Simulation summary

MgZn3S4 [P3m1]; PBEsol; volume per atom 20 A^3/atom
ScSi<sub>2</sub>TaO<sub>8</sub> [I-4m2, #119], ε<sub>biax</sub> = +0.75% in the (110) plane; PBEsol; out-of-plane strain ε<sub>⊥</sub> for the (110) orientation -0.878 %
SrPbTi<sub>2</sub>O<sub>6</sub> [Imm2, #44], [001] axis strained uniaxially by -1.5%; r2SCAN; ΔE vs. the undeformed cell 1.487 meV per atom; uniaxial stress (+ tensile, − compressive) -2.668 GPa
In<sub>2</sub>PbGeO<sub>4</sub> [P-3m1, #164], pressurized to 4 GPa; r²SCAN+rVV10; mean density of states in a window of roughly ±0.2 eV centred on E<sub>F</sub> 0.346 states/eV per atom
Cs<sub>2</sub>MnTe<sub>2</sub> [Ibam, #72]; r2SCAN; magnetic moment 1.0 μB/atom
AuBr, sheet, +1% biaxial strain in its plane; SevenNet-l3i5 (machine-learned potential) (remark: doubtful: it relaxed to a cell whose proportions differ from the given one's by over 8%; without LO-TO splitting); highest phonon wavenumber at q = 0 (without LO–TO splitting) 216 cm-1
SnGeSi<sub>14</sub> [P-42m, #111]; PET-MAD-S 1.6 (machine-learned potential); formation energy 0.0 eV atom⁻¹
ellisite (Tl3AsS3) [R3m], at 6 GPa; r2SCAN; volume per atom 23 A^3/atom; vs experiment: Tl3AsS3 (R3m) at ambient pressure: volume 26.41 Å³/atom (diffraction)
GaAl3Sb4 [I212121]; LDA; formation energy -0.1 eV atom⁻¹
zirconium disilicide [I4/mmm, #139]; r2SCAN; mean density of states in a window of roughly ±0.2 eV centred on E<sub>F</sub> 0.711 states/eV per atom; mean Fermi velocity ⟨v<sub>F</sub>⟩ 5.143 10⁵ m/s
FeSi-type ruthenium monosilicide [P2<sub>1</sub>3, #198]; PBE (remark: without LO-TO splitting); highest phonon wavenumber at q = 0 (without LO–TO splitting) 434 cm-1
HZO [P2<sub>1</sub>/m, #11], +2.4% equibiaxial strain in (010), other strain components zero; PBE; mean biaxial stress (tension positive) 7.292 GPa